Calculations on Y2MnFeO6 (P21/c) with r2SCAN+U yield a lowest optical phonon frequency ω_opt(Γ) of 102 1/cm. With DFT (r2SCAN), we obtain for Ba2LaRuO6 (C2/m) a lowest optical phonon frequency ω_opt(Γ) of 41 1/cm. With r2SCAN+rVV10, we obtain for AgAlTe2 (I-42d) a lowest optical phonon frequency ω_opt(Γ) of 29 1/cm, a max. Gamma-point phonon frequency (incl. LO/TO splitting) of 332 1/cm and an average frequency of the IR-active modes of 173 1/cm. Calculations on Na2Ge(OH)6 (R-3) with r2SCAN+rVV10 yield a lowest optical phonon frequency ω_opt(Γ) of 119 1/cm, a max. Gamma-point phonon frequency (incl. LO/TO splitting) of 3689 1/cm and an out-of-plane static relative permittivity εr of 6.37. With DFT (r2SCAN), we obtain for Mg5NiO6 (C2/m) a lowest optical phonon frequency ω_opt(Γ) of 236 1/cm. With r2SCAN+U, we obtain for MoO(PO4) (Cc) a lowest optical phonon frequency ω_opt(Γ) of 112 1/cm. In experiments on CuS (hexagonal, P63/mmc), the highest zone-centre phonon is 474 cm⁻¹ (film, Raman spectroscopy). Calculations on low-temperature covellite (CuS) with r2SCAN+rVV10 yield a lowest optical phonon frequency ω_opt(Γ) of 19 1/cm and a maximum phonon frequency ω_max at the Gamma point (no NAC) of 454 1/cm. With r2SCAN+U, we obtain for TlMnF4 (C2/c) a lowest optical phonon frequency ω_opt(Γ) of 29 1/cm.